DFT (r2SCAN) run on Al1 In1 O6 Y2 [P2_1/c, #14], using the Sc2AlInO6 cell parameters (remark: without LO-TO splitting) finished: top optical phonon = 771 cm⁻¹
r2SCAN+D3(BJ) run on Bi1 O1 S2 Sb1 [P4/nmm, #129], ε_biax = +1.5% in the (001) plane (remark: without LO-TO splitting) finished: top optical phonon = 488 cm⁻¹
DFT-LDA run on Al1 Ge1 Sb1 Se1 [P3m1, #156] (remark: without LO-TO splitting) finished: top optical phonon = 388 cm⁻¹
DFT (PBEsol) run on Co2 Mg6 Ni3 Rh1 [Immm, #71] (remark: without LO-TO splitting) finished: top optical phonon = 344 cm⁻¹
hybrid DFT (HSE06) run on O4 Te1 Zn1 [P2/c, #13], using the ZnWO4 cell parameters (remark: without LO-TO splitting) finished: top optical phonon = 807 cm⁻¹
PET-OMAD-S (machine-learned potential) run on Rb3TaS2Se2 [Fmm2] (remark: without LO-TO splitting) finished: top optical phonon = 426 cm⁻¹
CHGNet 0.3.0 (machine-learned potential) run on Pb2TiNbO6 [P4/mmm], -1% biaxial strain in the (001) plane (remark: without LO-TO splitting) finished: top optical phonon = 425 cm⁻¹
DFT (r2SCAN) run on FeAlO4 [P21/c] (remark: not the ground state; without LO-TO splitting) finished: top optical phonon = 791 cm⁻¹
hybrid DFT (HSE06) run on NiAu2Zn [P4/mmm] (remark: without LO-TO splitting) finished: top optical phonon = 197 cm⁻¹
DFT (PBEsol) run on Ag1 Au1 Rh1 Y1 [Pmmm, #47] (remark: without LO-TO splitting) finished: top optical phonon = 195 cm⁻¹
hybrid DFT (HSE06) run on NiAs-type titanium monoselenide [P6_3/mmc, #194], ε_biax = -1% in the (11-20) plane (remark: without LO-TO splitting) finished: top optical phonon = 289 cm⁻¹
MACE-MPA-0+D3(BJ) (machine-learned potential) run on mohite (dicopper tin trisulfide), +1% axial strain along [001] at fixed cross-section (remark: without LO-TO splitting) finished: top optical phonon = 345 cm⁻¹
DFT (r2SCAN) run on LiFe2IO6 [R3], on the lattice of LiNi2IO6 (remark: without LO-TO splitting) finished: top optical phonon = 678 cm⁻¹
hybrid DFT (HSE06) run on Au4 Ru2 Sc3 Zr3 [I4/mmm, #139] (remark: without LO-TO splitting) finished: top optical phonon = 277 cm⁻¹
DFT-LDA run on Cd1 Cs1 F6 Li1 [P312, #149] (remark: without LO-TO splitting) finished: top optical phonon = 448 cm⁻¹
N12 run on Cu2 Mg1 Se3 Sn1 Te1 [Cm, #8] (remark: without LO-TO splitting) finished: top optical phonon = 279 cm⁻¹
SevenNet-l3i5 (machine-learned potential) run on ordered Mg0.5Cd0.5O [C2/c, #15] (remark: without LO-TO splitting) finished: top optical phonon = 529 cm⁻¹
DFT (PBEsol) run on Ba1 O8 S1 Se1 Sr1 [P3m1, #156], ε_biax = +0.5% in the (10-10) plane (remark: without LO-TO splitting) finished: top optical phonon = 1135 cm⁻¹
rVV10 run on hafnium disulphide [Fd-3m, #227] (remark: without LO-TO splitting) finished: top optical phonon = 324 cm⁻¹ [measured: HfS2 (P-3m1): highest zone-centre phonon 336 cm⁻¹ (single crystal, Raman scattering)]
hybrid DFT (HSE06) run on Al1 Cu2 Ga1 Se4 [I-4, #82] (remark: without LO-TO splitting) finished: top optical phonon = 353 cm⁻¹
SevenNet-0 (machine-learned potential) run on Ge1 Mo1 O2 [R-3m, #166], ε_[11-20] = -1%, uniaxial (remark: without LO-TO splitting) finished: top optical phonon = 585 cm⁻¹
DFT (r2SCAN) run on Au1 V1 [P4/nmm, #129], under 4 GPa pressure (remark: without LO-TO splitting) finished: top optical phonon = 294 cm⁻¹
DFT (r2SCAN) run on scandium vanadate [P2/c, #13], ε_[010] = -2.4%, uniaxial (remark: without LO-TO splitting) finished: top optical phonon = 868 cm⁻¹ [measured: unstrained ScVO4 (I41/a): highest zone-centre phonon 826.1 cm⁻¹ (powder, Raman)]
SOGGA run on As1 Ga2 In2 P3 [R3m, #160], under 0.5 GPa pressure (remark: without LO-TO splitting) finished: top optical phonon = 469 cm⁻¹